| crystal | space group | system | method | remark | result | experiment |
|---|---|---|---|---|---|---|
| MoVS2Te2 | P3m1, No. 156 | - | LDA | doubtful: it includes the strain energy of another functional's geometry | heat of formation -0.66 eV/atom | - |
| K2SeBr6 (potassium hexabromoselenate(IV)) | Fm-3m, No. 225 | - | SCAN | - | m_e* 0.36 m_e | - |
| AlInGa2Sb4 | P222_1, No. 17 | 2 + 2 superlattice | PBEsol | - | near-Fermi-level density of states (DOS, window half-width ≈ 0.4 eV) 0.407 states/eV per atom | - |
| WSeTe | - | sheet | HSE06@PBE | - | calculated smallest valence-to-conduction band gap at the same k-point 2.016 eV | - |
| SrPtAs | P6_3/mmc, No. 194 | - | LDA | - | calculated bandgap energy 0.00 eV | band gap 0 eV (a metal, no gap) |
| FePdPt2 | P4/mmm, No. 123 | - | EAM (force field) | - | cell volume per atom 13.9 Å3/atom | - |
| anatase-type SnO2 | I41/amd | - | PBEsol | - | static relative permittivity 9.6 | SnO2 (cassiterite, P42/mnm): static permittivity 14 (natural mineral grains) |
| Fe2NiPtB4 | Pm, No. 6 | 2 + 2 superlattice | PBE | - | near-Fermi-level density of states (DOS, window half-width ≈ 0.4 eV) 0.448 states/eV per atom; spin polarization P close to the Fermi level -20.49 %; largest local magnetic moment (spin contribution) 0.857 Bohr magnetons | - |
| TaNbAsP | Pmn2_1, No. 31 | 2 + 2 superlattice | MACE-MPA-0 (machine-learned potential) | - | bulk modulus 204 GPa | - |
| NaAgO | P-42m | 2 + 2 superlattice | PBEsol | - | cell volume per atom 18.8 Å3/atom | NaAgO (I-4m2): volume 17.37 Å³/atom (diffraction) |
| Y2MnNiO6 | P-6m2, No. 187 | 1 + 1 superlattice | r2SCAN | - | largest local magnetic moment (spin contribution) 3.558 Bohr magnetons | Y2MnNiO6 (P21/c): ordered moment 3.12 μB (for Mn, 10 K, neutron powder diffraction) |
| HfZrN2 | P-6m2 | - | r2SCAN | doubtful: it includes the strain energy of another functional's geometry | heat of formation -1.96 eV/atom | - |